Computed values

At the GGA-PBEsol level, AlW3 (space group R-3m) shows a volume of 15.5 Å³/atom. According to GGA-PBE, ordered Hf$_{0.25}$Zr$_{0.25}$Ti$_{0.5}$O$_2$ (space group C222) (uniaxial [010] strain of +3%) has an E(ε) − E(0) of 4.202 meV atom⁻¹ and a uniaxial stress σ (positive in tension) of 3.522 GPa. According to GGA-PBE, ordered Ga$_{0.5}$Al$_{0.5}$P$_{0.5}$Sb$_{0.5}$ (space group R3m) (+2% isotropic strain within the (0001) plane) has an E(ε) − E(0) of 8.095 meV atom⁻¹ and a mean in-plane stress (negative in compression) of 2.562 GPa. According to GGA-PBEsol, Cr$_2$CN (space group R$\bar{3}$m) (collinear AFM, moments changing sign from one (11$\bar{2}$0) plane to the next) has a magnetic moment of 0.00 μB/atom. According to GGA-PBE, wurtzite aluminum antimonide (space group P6$_3$mc) (+1% isotropic strain within the (10$\bar{1}$0) plane) has a lowest optical phonon frequency at Γ (imaginary shown as negative) of 48.73 cm^-1. At the GGA-PBEsol level, ZrCrN$_2$ (space group P$\bar{3}$m1) (lattice parameters set to ZrMoN$_2$ values) shows a mean NN distance of 2.173 Å and a mean distance between the chromium site and the 6 closest atoms of 2.108 Å. According to WC, ScAu2 (space group I4/mmm) has a near-Fermi-level density of states (DOS, window half-width ≈ 0.2 eV) of 0.353 states/eV per atom and an average Fermi velocity of 5.752 10⁵ m/s. According to GGA-PBE, CdI2-type iron(II) bromide (lattice parameters set to CoBr$_2$ values) has a magnetic moment of 1.33 μB/atom. As measured, unstrained FeBr2 (P-3m1) has a saturation moment per atom of 1.416 μB (in a saturating field, 4.2 K, magnetization above the metamagnetic transition at 3.15 T). According to GGA-PBE, CaCdZnTe$_3$ (space group P3m1) has an E$_f$ of -0.72 eV per atom. At the GW (G0W0 from PBE) level, BaZrO$_3$ (barium zirconate) (space group P4mm) (lattice parameters set to BaTiO$_3$ values) shows a calculated band gap E$_g$ of 4.88 eV. Experiment gives unstrained BaZrO3 (Pm-3m) a band gap of 4.97 eV (powder, 295 K, diffuse reflectance). At the PET-OMat-S (machine-learned potential) level, Fe$_2$Co$_2$BC (space group Pm) (uniaxial [100] strain of -3%) shows a volume of 9.5 Å³/atom. At the r2SCAN meta-GGA level, W$_4$AlN$_5$ (space group I4/m) (at p = 3 GPa) (remark: doubtful) shows a near-Fermi-level density of states (DOS, window half-width ≈ 0.2 eV) of 0.192 states/eV per atom. According to GGA-PBE, PbSi$_3$C$_2$Ge$_2$ (space group Cmm2) (uniaxial [001] strain of -1%) has a volume of 17.3 Å³/atom. At the GGA-PBE level, ordered MgS$_{0.5}$Se$_{0.5}$ (space group F$\bar{4}$3m) shows a calculated band gap E$_g$ of 2.70 eV. According to r2SCAN meta-GGA, rock-salt tin telluride (space group Fm$\bar{3}$m) has a Hill shear modulus of 30.47 GPa, an isotropic Young's modulus in the Voigt–Reuss–Hill (VRH) scheme of 74.37 GPa, a single-crystal elastic constant C11 of 127.5 GPa, a single-crystal elastic constant C12 of 2.79 GPa, a single-crystal elastic constant C44 of 18.02 GPa and a Voigt-Reuss-Hill Poisson ratio ν$_{VRH}$ of 0.221. In the lab, it shows a shear modulus of 19.7 GPa (ultrasonic pulse echo), a Young's modulus of 51.2 GPa (ultrasonic pulse echo), a C11 of 109.3 GPa (cubic, 293 K), a C12 of 7.5 GPa (298 K), a C44 of 9.69 GPa (298 K) and a Poisson's ratio of 0.267 (isotropic average of measured elastic constants). At the r2SCAN meta-GGA level, AgAl (space group R$\bar{3}$m) shows a volume of 16.4 Å³/atom. At the GGA-PBEsol level, Pb2CuH6 (space group I4/mmm) shows an E$_f$ of 0.34 eV per atom. According to PW91, a sheet of W2MoS4Se2 (remark: doubtful) has an ionization energy of 5.97 eV. According to HSE06@PBE, InAlP2 (space group P3m1) (on the lattice of InAlAs2) has a calculated direct gap E$_g$,dir of 1.664 eV. When Al0.5In0.5P (alloy, F-43m) is measured, the smallest direct gap is 2.69 eV (film, 5 K). According to optB88-vdW, Zr$_2$RuPtNi$_2$Si$_4$ (space group C222) has a near-Fermi-level density of states (DOS, window half-width ≈ 0.2 eV) of 0.496 states/eV per atom. At the GGA-PBE level, LaPbAlNbO6 (space group F-43m) (at 20 GPa) shows a volume of 11.2 Å³/atom. At the r2SCAN meta-GGA level, Al$_2$AgCu (space group P$\bar{6}$m2) (lattice parameters set to Co$_2$AgCu values) shows a near-Fermi-level density of states (DOS, window half-width ≈ 0.2 eV) of 0.288 states/eV per atom and an average Fermi velocity of 8.737 10⁵ m/s. According to r2SCAN meta-GGA, a sheet of BiAs5Se2Te7 (on the lattice of BiSb5Se2Te7) has a reciprocal of the direction-averaged inverse hole effective mass of 0.996 m0. At the GGA-PBE level, LiAg$_3$Cl$_4$ (space group P$\bar{4}$3m) (-2% isotropic strain within the (001) plane) shows an E(ε) − E(0) of 0.958 meV atom⁻¹ and a mean in-plane stress (negative in compression) of -0.272 GPa.